Simulation summary

LaLuTa2O8 [C2], neutral antisite La on the Ta sublattice (LaTa) (site 1 of 2), 24-atom cell; HSE06@PBE; computed widest gap near the Fermi level 3.652 eV; computed gap between filled and empty levels 1.875 eV; net spin moment of the cell 2 μB; largest spin moment on one atom 0.291 μB
hexagonal close-packed iridium, Mn at a substitutional site (MnIr), 6.25% Mn; PBE; lattice constant a 2.745 Å; lattice constant c 4.429 Å; mean distance from the doped site to its 12 nearest neighbours 2.718 Å; change in volume per atom -0.930 %
bismuth selenochloride (BiSeCl) [Pnma], (001) surface, 7.5 Å film; PBE+D4; ionization potential 5.9 eV
cubic lead difluoride, substitutional Ba on the Pb site (BaPb), 1 in 8; PBEsol; substitution energy -4.6 eV
β-ruthenium tetraphosphide [P-1], (001) surface, 4.6 Å film; LDA; mean distance to the nearest neighbour 2.213 Å; distance between the film's outermost nuclei 4.003 Å; shortest distance between two atoms 2.181 Å
Fe3Co [Cmmm]; PBE; density of states within about 0.2 eV of the Fermi level 0.717 states/eV per atom; mean Fermi velocity 3.596 10⁵ m/s; spin polarisation near the Fermi level -10.91 %; largest spin moment on one atom 2.549 μB
WMoSeTe2S [P3m1]; LDA (remark: doubtful: it includes the strain energy of another functional's geometry); formation energy -0.5 eV per atom
SnGeBi2Sb2S8 [R3m]; PBE (remark: doubtful: it includes the strain energy of another functional's geometry); formation energy -0.3 eV per atom
ordered Ga0.75Al0.25N [Pm], substitutional Ge on the Ga site (GeGa) (site 1 of 3), 1 in 12; MACE-MPA-0 (machine-learned potential); substitution energy 0.9 eV
SbGaSe2Te [R3m], two-dimensional crystal, 2 layers; PBE; density of states at the Fermi level 0.167 states/eV per atom
KLaTi2O6 [Pmm2], substitutional Na on the K site (NaK), 1 in 4; rev-vdW-DF2; computed widest gap near the Fermi level 1.902 eV; computed gap between filled and empty levels 1.902 eV
LiCuAgTeS3I [P1]; HSE06; computed band gap 2.1 eV
Ti2GaC MAX phase [P63/mmc]; vdW-DF-cx; density of states within about 0.4 eV of the Fermi level 0.374 states/eV per atom
ordered GeS0.5Se0.5 [Pm], substitutional As on the Se site (AsSe) (site 2 of 3), 12.5% As; rVV10; computed widest gap near the Fermi level 0.797 eV; computed gap between filled and empty levels 0.000 eV [expt.: undoped GeS0.5Se0.5 (alloy, Pnma): band gap 1.38 eV (polarised absorption and photoreflectance)]
fcc metallic lead; PW91; density of states within about 0.2 eV of the Fermi level 0.493 states/eV per atom; mean Fermi velocity 14.24 10⁵ m/s
Nb2WVO8 [Cmm2]; r²SCAN (remark: not the ground state); net magnetic moment 0.2 μB per atom